Computed values

[PBEsol] BaAg2O2 [I41/amd], +1% biaxial strain in the (110) plane, other dimensions held: calculated E_gap = 1.76 eV
[PBEsol] La2Zr2O7 [Fd-3m], -3% uniaxial strain along [110]: calculated E_gap = 3.73 eV
[r²SCAN] Ga2 H2 Sr1 [P-3m1, No. 164]: calculated E_gap = 0.00 eV
[HSE06@PBE] Al6 As2 P3 Sb1 [C2, No. 5]: calculated E_gap = 1.61 eV
[GW (G0W0@PBE)] Hf1 O4 Zr1 [P4/mmm, No. 123]: calculated E_gap = 4.74 eV
[PW91] Au1 Li1 N2 Pb1 [P-4m2, No. 115], at the lattice parameters of LiAgPbN2: calculated E_gap = 0.00 eV
[SCAN] Al1 Ga2 In2 P5 [R3m, No. 160], at 0.5 GPa: calculated E_gap = 1.28 eV
[r²SCAN] Ga1 Ge2 Sb1 Te5 [P3m1, No. 156], biaxial ε_∥ = +0.5%, (0001) plane: calculated E_gap = 0.00 eV
[HSE06] CdCl2-type cobalt chloride, ε_[11-20] = -1.6%, uniaxial: calculated E_gap = 4.11 eV; vs experimental value: unstrained CoCl2 (R-3m): optical gap = 3.35 eV (single crystal, charge-transfer absorption edge)
[r2SCAN0] In1 N2 Sc1 [P4/mmm, No. 123], ε_[110] = -1%, uniaxial: calculated E_gap = 2.62 eV
[PBE0@PBE] Bi1 Cs1 Li6 O6 [R-3m, No. 166]: calculated E_gap = 3.68 eV
[HSEsol] tantalum arsenide (TaAs) [F-43m, No. 216]: calculated E_gap = 0.00 eV
[r2SCAN+D3(BJ)] Cd3 S2 Se1 [I-4m2, No. 119]: calculated E_gap = 1.33 eV
[PBE+D3] Ga1 In1 O3 [Cm, No. 8], ε_[010] = +1.5%, uniaxial: calculated E_gap = 0.99 eV; vs experimental value: unstrained Ga1 In1 O3 (β-Ga2O3 type, C2/m): band gap = 3.3 eV (approximate)
[HSE06@PBE] Mg3 S1 Se5 Zn3 [Cm, No. 8], biaxial ε_∥ = +2.25%, (001) plane: calculated E_gap = 2.42 eV
[B3LYP] aluminum nitride (AlN), biaxial ε_∥ = -0.5%, (10-10) plane: calculated E_gap = 6.06 eV; vs experimental value: unstrained AlN (P63mc): band gap = 5.9 eV
[PBE] Ba2 Hf1 S4 [I4/mmm, No. 139], biaxial ε_∥ = -0.75%, (100) plane: calculated E_gap = 0.84 eV
[PBE0@PBE] cubic diamond (carbon): calculated E_gap = 5.93 eV; vs experimental value: band gap = 5.5 eV (diamond, 298 K)
[B3LYP] TiZrO4 [P-4m2], at 3 GPa: calculated E_gap = 4.24 eV; vs experimental value: TiZrO4 (alloy, Pbcn) at ambient pressure: band gap = 3.65 eV (diffuse reflectance at room temperature)
[PBEsol] h-tungsten trioxide [P6/mmm, No. 191], at 20 GPa: calculated E_gap = 0.73 eV; vs experimental value: WO3 (hexagonal, P6/mmm): optical gap = 3.17 eV (nanostructure, hydrothermal nanosheet film grown with 20% ethanol, UV-Vis Tauc plot)
[LDA] defect chalcopyrite zinc aluminum selenide, ε_[001] = -3%, uniaxial: calculated E_gap = 1.88 eV; vs experimental value: unstrained ZnAl2Se4 (I-4): band gap = 3.5 eV (single crystal, 298 K)
[PBEsol] Mn3 S2 Se1 [I-4m2, No. 119], AFM stacking of FM (100) layers: calculated E_gap = 0.80 eV
[revPBE] B5 In1 N6 [Amm2, No. 38]: calculated E_gap = 0.55 eV
[HSE06@PBE] Mo1 S1 Te1 [R3m, No. 160], ε_[1-100] = +1%, uniaxial: calculated E_gap = 0.87 eV